tetragonal MgGa2SiN4 (space group #121)
functional: r²SCAN
formation energy: -0.98 eV/atom

monoclinic Cs2SnH2Br4 (space group #12)
functional: r²SCAN
formation energy: -1.11 eV/atom

trigonal thallium magnesium chloride Tl2MgCl2 (space group #164)
functional: r²SCAN+rVV10
formation energy: -1.22 eV/atom

rhombohedral titanium tin sulfide TiSnS2 (space group #166)
functional: r²SCAN
formation energy: -1.11 eV/atom

rhombohedral ZnGa2GeO6 (space group #146)
functional: HSE06
formation energy: -1.75 eV/atom

tetragonal GeS2 (germanium disulfide) (space group #137)
functional: r²SCAN
formation energy: -0.36 eV/atom
experimental value: GeS2 (P21/c): formation enthalpy = -125 kJ/mol (at 298 K, by fluorine bomb calorimetry)

Na2CuSbSe3 (space group P213)
functional: r²SCAN+rVV10
formation energy: -0.69 eV/atom

CaCoSn3 (space group Pm-3m)
functional: r²SCAN
formation energy: -0.01 eV/atom

trigonal LiNbTeO6 (space group #149)
functional: vdW-DF-cx
formation energy: -1.84 eV/atom

tetragonal rubidium lithium magnesium fluoride RbLiMg2F6 (space group #123)
functional: r²SCAN
formation energy: -3.50 eV/atom

SrAgPb (space group P63/mmc)
functional: r²SCAN+rVV10
formation energy: -0.44 eV/atom

Li2La3O6 (space group Fmmm), no spin
functional: r²SCAN
formation energy: -2.98 eV/atom

tetragonal Ba-Hg-In compound BaHgIn3 (space group #107)
functional: r²SCAN+rVV10
formation energy: -0.52 eV/atom

orthorhombic lanthanum silver gallium sulfide LaAg2GaS4 (space group #23)
functional: HSE06
formation energy: -1.05 eV/atom

rhombohedral rubidium tantalum oxide Rb3TaO4 (space group #160)
functional: r²SCAN
formation energy: -2.34 eV/atom

monoclinic BiSnSe2Br (space group #12)
functional: r²SCAN+rVV10
formation energy: -0.53 eV/atom

trigonal Hf4NiP2Te2 (space group #164)
functional: r²SCAN+rVV10
formation energy: -0.98 eV/atom

monoclinic SnTaO3F (space group #7)
functional: r²SCAN+rVV10
formation energy: -2.65 eV/atom

CaYbRhH6 (space group F-43m)
functional: PBEsol
formation energy: -0.62 eV/atom

NaGeP (space group R3m)
functional: r²SCAN+rVV10
formation energy: -0.36 eV/atom

orthorhombic Sr-Pt compound Sr2Pt (space group #62)
functional: r²SCAN
formation energy: -0.67 eV/atom

monoclinic NaNH2 (sodium amide) (space group #5)
functional: r²SCAN+D3
formation energy: -0.43 eV/atom
experimental value: NaNH2 (Fddd): formation enthalpy = -123.8 kJ/mol (298.15 K)

orthorhombic GeICl (space group #62)
functional: r²SCAN+rVV10
formation energy: -0.62 eV/atom

monoclinic LiN3 (lithium azide) (space group #12)
functional: r²SCAN
formation energy: -0.16 eV/atom

tetragonal lithium thallium bismuth fluoride Li2TlBi3F16 (space group #81)
functional: r²SCAN
formation energy: -2.42 eV/atom

rhombohedral Ge11Si3 (space group #146)
functional: r²SCAN+rVV10
formation energy: 0.01 eV/atom

tetragonal Na2ZnNCl (space group #123)
functional: r²SCAN+rVV10
formation energy: -0.86 eV/atom

tetragonal AcSeI (space group #129)
functional: vdW-DF-cx
formation energy: -1.83 eV/atom

monoclinic Na6O2(O2) (space group #12)
functional: r²SCAN+rVV10
formation energy: -1.27 eV/atom

tetragonal barium magnesium arsenide BaMg2As2 (space group #139)
functional: r²SCAN
formation energy: -1.12 eV/atom

hexagonal barium copper germanide BaCuGe (space group #187)
functional: r²SCAN
formation energy: -0.41 eV/atom

CaAg2SnPo4 (space group I-42m)
functional: r²SCAN+rVV10
formation energy: -0.28 eV/atom